* MgHf2O5(001) surface in Cmcm, orthorhombic, 10.4 Å thick layer: DFT-PBEsol EA 1.80 eV
* cadmium oxide, thin film exposing the (101) face, approx. thickness 10 Å, Hg instead of the outermost Cd: HISS EA 4.36 eV
* ordered Cd0.5Hg0.5Se(010) surface in Cm, monoclinic, 4.3 Å thick layer: DFT-PBEsol EA 4.04 eV
* BaGdO3(10-10) surface in R-3c, rhombohedral, 5.3 Å thick layer: HSE12s (remark: doubtful: this k-mesh is coarse for a metal) EA 3.30 eV
* Cs3ReO4 in I-42m, (100) surface, 13.4 Å film: DFT-PBEsol EA 1.83 eV
* MgVO3(010) surface in Cmcm, orthorhombic, 10.1 Å thick layer: HSE12s EA 2.96 eV
* molybdenum ditelluride in P-6m2, hexagonal, atomically thin sheet, 1 ML: LAK EA 3.67 eV [observed: MoTe2 (P63/mmc): electron affinity 4.14 eV (film, 5.6 nm, UPS valence edge combined with the Tauc gap)]
* lead(II) oxide in P63mc, hexagonal, atomically thin sheet, 2L: vdW-DF-cx (remark: doubtful) EA 2.32 eV
* SrCo4Ge6(001) surface in I-42m, tetragonal, 8.5 Å thick layer: DFT-r2SCAN EA 4.25 eV
* CdSbO2Cl(010) surface in P21/m, monoclinic, 12.0 Å thick layer: DFT-r2SCAN EA 3.26 eV
* ordered PtS1.5Se0.5 in P2/m, monoclinic, atomically thin sheet, 2L: rVV10 EA 5.01 eV
* Cs2KRhF6 in Fm-3m, (110) surface, 9.6 Å film: DFT-r2SCAN EA 2.71 eV
* BeGeN2(110) surface in I-42d, tetragonal, 4.4 Å thick layer: DFT-r2SCAN EA 4.38 eV
* Ga2O3 in Pbcn, (100) surface, 3.7 Å film: HISS EA 3.77 eV [observed: Ga2O3 (C2/m): electron affinity 4 eV (single crystal, (100) face, photoemission spectroscopy)]
* GaAlNAs in Pmn21, (100) surface, 5.2 Å film: DFT-HSE06 EA 3.93 eV
* La4N2SSe2(010) surface in C2/m, monoclinic, 4.0 Å thick layer: DFT-HSE06 EA 1.89 eV
* SnGe2Si2 in C2/m, (100) surface, 10.1 Å film, hydrogen-capped: N12 EA 3.50 eV
* MgBe2Te3 in Cc, (010) surface, 6.3 Å film: DFT-HSE06 EA 3.34 eV
* YCuO3(100) surface in Pnma, orthorhombic, 9.3 Å thick layer: DFT-HSE06 EA 5.08 eV
* ordered Cd0.25Zn0.75S0.5Te0.5(11-20) surface in P3m1, trigonal, 8.3 Å thick layer: MGGAC EA 3.44 eV
* Zn6S5Se(10-10) surface in P31m, trigonal, 5.7 Å thick layer: DFT-r2SCAN EA 3.17 eV
* BaCaCdPAs in Cmc21, (100) surface, 6.5 Å film: DFT-HSE06 EA 2.93 eV
* La2NBi(100) surface in P4/nmm, tetragonal, 4.8 Å thick layer: DFT-PBEsol EA 2.43 eV
* silicon monotelluride in Cmc21, orthorhombic, atomically thin sheet, 3L: HSE06+D3 EA 3.76 eV
* Te2Se in P63mc, sheet, 1 layer: TASK (remark: doubtful) EA 4.57 eV
* SrBiO3, thin film exposing the (11-20) face, about 12 Å thick, orientation given in the ordered crystal's axes, with selenium in place of the outermost oxygen: DFT-HSE06 EA 5.04 eV
* La2CoAlO6(11-20) surface in R-3, rhombohedral, 5.4 Å thick layer: r²SCAN+rVV10 EA 4.79 eV
* BaSF in C2/m, (100) surface, 11.7 Å film: DFT-r2SCAN EA 0.87 eV
* anatase titanium dioxide(101) surface in I41/amd, tetragonal, 14.0 Å thick layer: r²SCAN+D3(BJ)-ATM EA 4.98 eV [observed: TiO2 (anatase, I41/amd): electron affinity 3.9 eV]
* CdSiSb2, thin film exposing the (110) face, about 9 Å thick, orientation given in the ordered crystal's axes, with arsenic in place of the outermost antimony: DFT-PBEsol EA 4.46 eV
* Sb2S3 in P-1, sheet, 1 layer: HSE06+D3 EA 2.93 eV
* HgZn2O3(010) surface in Fdd2, orthorhombic, 10.2 Å thick layer: DFT-HSE06 EA 4.71 eV